Computed values

## monoclinic Cd3C2O5(CO3)2 in C2
r2SCAN results
enthalpy of formation: -1.42 eV/atom

## triclinic Na3BiCo2W2O12 in P1
r²SCAN+U results
enthalpy of formation: -1.83 eV/atom

## hexagonal La2Mn2I in P63/mmc
r2SCAN results
enthalpy of formation: -0.52 eV/atom

## tetragonal PbHgF8 in P4/mbm
r2SCAN results
enthalpy of formation: -1.54 eV/atom

## rhombohedral WSeS in R3m
PBE results
enthalpy of formation: -0.69 eV/atom

## orthorhombic RbAu3S2 in Cmcm
r²SCAN+rVV10 results
enthalpy of formation: -0.43 eV/atom

## rhombohedral Cs3Sc2Cl9 in R3m
r²SCAN+rVV10 results
enthalpy of formation: -2.54 eV/atom

## Pr5Si3O12N in P63/m
r2SCAN results
enthalpy of formation: -3.32 eV/atom

## rhombohedral SrSb in R-3m
r2SCAN results
enthalpy of formation: -1.09 eV/atom

## orthorhombic YH2BO4 in Fdd2
r²SCAN+rVV10 results
enthalpy of formation: -2.52 eV/atom

## orthorhombic NaCaMn2O5 in Pmc21
r2SCAN results
enthalpy of formation: -2.25 eV/atom

## cubic Hf2CN in Fd-3m
r2SCAN results
enthalpy of formation: -1.56 eV/atom

## tetragonal ZrPd2Zn in I4/mmm, non-spin-polarized
r2SCAN results
enthalpy of formation: -0.69 eV/atom

## hexagonal BaZnSi in P-6m2
r2SCAN results
enthalpy of formation: -0.47 eV/atom

## KAu3S2 in P63mc
HSEsol results
enthalpy of formation: -0.45 eV/atom

## rhombohedral PtSnBr6 in R-3
rev-vdW-DF2 results
enthalpy of formation: -0.44 eV/atom

## trigonal LaFeTeO6 in P-31c
HSE06 results
enthalpy of formation: -2.04 eV/atom

## rhombohedral Be14C5N3 in R-3m
r2SCAN results
enthalpy of formation: -0.46 eV/atom

## orthorhombic TiOCl in Pmmn
r²SCAN+U results
enthalpy of formation: -2.65 eV/atom
lab value: formation enthalpy = -2.6 eV/atom (298 K)

## trigonal MgGe2Se3 in P-3m1
r2SCAN results
enthalpy of formation: -0.54 eV/atom

## tetragonal TlLaAg2Te4 in P4mm, non-spin-polarized
r²SCAN+rVV10 results
enthalpy of formation: -0.68 eV/atom

## rhombohedral RbNi3BiS2 in R-3m
r²SCAN+rVV10 results
enthalpy of formation: -0.44 eV/atom

## orthorhombic MgV2O6 in C222
r²SCAN+U results
enthalpy of formation: -2.49 eV/atom
lab value: MgV2O6 (C2/m): formation enthalpy = -2200 kJ/mol, or -2.534 eV/atom (298 K, Kubaschewski's thermochemical tables)

## triclinic KAl2S2I3 in P-1, non-spin-polarized
PBE results
enthalpy of formation: -1.04 eV/atom

## Co2O3 in Immm, no spin
r²SCAN+U results
enthalpy of formation: -1.03 eV/atom

## orthorhombic CaLaOCl3 in Cmmm
r²SCAN+rVV10 results
enthalpy of formation: -3.00 eV/atom

## cubic KAsF6 in F-43m
PBE0 results
enthalpy of formation: -2.54 eV/atom

## YS2 in P21/c
PBE results
enthalpy of formation: -1.75 eV/atom

## Be4Si2O7(OH)2 in Cmc21
r²SCAN+rVV10 results
enthalpy of formation: -2.71 eV/atom

## Hg in Fd-3m
PBE results
enthalpy of formation: -0.01 eV/atom

## tetragonal Ba2Bi2Te2S3 in P-4m2
r²SCAN+rVV10 results
enthalpy of formation: -1.21 eV/atom

## alpha-LiMgN in F-43m, non-spin-polarized
r2SCAN results
enthalpy of formation: -0.78 eV/atom